formula, space group, system, functional, remark, result, lab value
Mo2S8VW, "Pm, No. 6", -, r²SCAN+D3(BJ), -, mean S-site bond distance (CN = 3) 2.409 angstrom, -
As3Ga2In, "Cm, No. 8", -, PET-MAD-S 1.6+D3(BJ) (machine-learned potential), -, ΔHf -0.38 eV per atom, -
Ga3AlN2As2, P3m1, at 5 GPa, DFT-PBE, -, mean atomic volume 16.4 Å³ per atom, -
Na3In2Cl5, C2/m, -, DFT-r2SCAN, -, theoretical Eg^dir 3.261 eV, -
K2O5Rb2V2, "P2_1/c, No. 14", -, DFT-r2SCAN, -, net spin moment 0.00 μB/atom, -
ordered Zr0.5Hf0.5C, "R-3m, No. 166", constrained to the ZrTaC2 lattice, DFT-r2SCAN, -, average distance from each atom to its closest neighbor 2.283 angstrom; mean Hf-site bond distance (CN = 6) 2.277 angstrom, -
HfO8Ti2V, "Cm, No. 8", (001)-plane biaxial strain: -3%, PBE+U, -, theoretical Eg 1.43 eV, -
Ge3Hf3N8, "R3, No. 146", -, HSE06@PBE, -, theoretical Eg 2.24 eV, -
In3GaO6, R-3, R-3 order with 12% unlike pairs, WC, doubtful: it includes the strain energy of another functional's geometry, ΔHf -1.68 eV per atom, -
tellurium monoiodide, -, "freestanding sheet, +1.5% in-plane biaxial strain", PBE+D3, -, electron affinity (EA) 4.35 eV, -
AlRh4SbZr2, "R-3m, No. 166", -, DFT (LDA), -, density of states within about 0.2 eV of the Fermi energy 0.422 states/eV per atom, -
Ga2InO6Sc, "R3, No. 146", -, DFT-r2SCAN, -, theoretical Eg 3.22 eV, -
As2Hg2MnO9, "I4cm, No. 108", -, DFT-r2SCAN, -, net spin moment 0.21 μB/atom, -
NbCr2As12, C2/c, -, DFT-PBE, -, mean atomic volume 19.1 Å³ per atom, -
Ge2S5SbSc, "P3m1, No. 156", (0001)-plane biaxial strain: +1%, rev-vdW-DF2, -, theoretical Eg^dir 0.814 eV, -
PdCoSi2, Pmc21, -, DFT-PBE, -, density of states within about 0.2 eV of the Fermi energy 0.297 states/eV per atom, -
ordered In0.5Ga0.5P, "P3m1, No. 156", shear strain of +1.5% between the [11-20] and [1-100] directions, CHGNet 0.3.0+D3(BJ) (machine-learned potential), without LO-TO splitting, highest optical phonon frequency at Γ 307 cm-1, "unstrained In0.5Ga0.5P (alloy, F-43m): highest zone-centre phonon 372 cm⁻¹ (infrared transmission)"
MoS2Te2W, "P-6m2, No. 187", (10-10)-plane biaxial strain: +1.6%, r²SCAN+rVV10, -, mean atomic volume 22.1 Å³ per atom, -
zirconium germanate, "P-4m2, No. 115", -, DFT-PBE, doubtful, harmonic mean of the directional hole effective masses 1.526 mₑ, -
Ge6SeTe5, "Cm, No. 8", (001)-plane biaxial strain: -2%, DFT-PBEsol, -, mean atomic volume 25.2 Å³ per atom, -
MoPtS4, P2/m, -, PET-OMat-S (machine-learned potential), doubtful: it includes the strain energy of another functional's geometry, ΔHf -0.31 eV per atom, -
NbS2Se2W, -, "freestanding sheet, +1.5% in-plane biaxial strain", r²SCAN+rVV10, doubtful, vacuum work function 5.95 eV, -
Pb2Ru3Se2, "R-3m, No. 166", -, r²SCAN+rVV10, -, density of states within about 0.2 eV of the Fermi energy 0.522 states/eV per atom; near-EF spin polarization -39.21 %; largest atomic spin magnetic moment 0.641 μ_B, -
fluorite titanium dioxide, -, -, DFT (LDA), -, theoretical Eg 1.05 eV, TiO2 (phase not stated): band gap 3.05 eV (above 800 K)
Na2NbO6Ta, "R-3, No. 148", -, DFT-PBEsol, -, theoretical Eg 2.32 eV, -
FePtSb, "P-62m, No. 189", under an applied pressure of 6 GPa, DFT-PBE, doubtful, cell length a 7.538 angstrom, -
C2GeSi2Sn, "Imm2, No. 44", (010)-plane biaxial strain: +1.5%, DFT (LDA), -, density of states within about 0.2 eV of the Fermi energy 0.254 states/eV per atom; mean biaxial stress (tension positive) 3.863 GPa, -
barium titanate, "Amm2, No. 38", (010)-plane biaxial strain: -0.75%, DFT-HSE06, -, theoretical Eg^dir 3.772 eV, "unstrained BaTiO3 (tetragonal, P4mm): smallest direct gap 3.13 eV (single crystal, 298 K, from k^2 extrapolation, optical absorption edge)"
ZrOs2, P63/mmc, at 3 GPa, DFT-r2SCAN, -, ΔV/V -1.031 %, -
germanium disulfide, "Ibam, No. 72", "+2.4% biaxial strain parallel to (001), zero out-of-plane strain", PET-OMat-S+D3(BJ) (machine-learned potential), doubtful: it relaxed to a cell whose proportions differ from the given one's by over 8%, E(ε) − E(0) 2.265 meV atom⁻¹; mean biaxial stress (tension positive) 0.562 GPa, -
HfSi4TiZr2, "Pm, No. 6", (001)-plane biaxial strain: +1%, PET-OMat-S (machine-learned potential), -, E(ε) − E(0) 2.680 meV atom⁻¹; mean biaxial stress (tension positive) 2.510 GPa, -
ordered Hf0.5Zr0.5O2, "I4_1/amd, No. 141", -, SevenNet-0 (machine-learned potential), -, mean atomic volume 11.1 Å³ per atom, -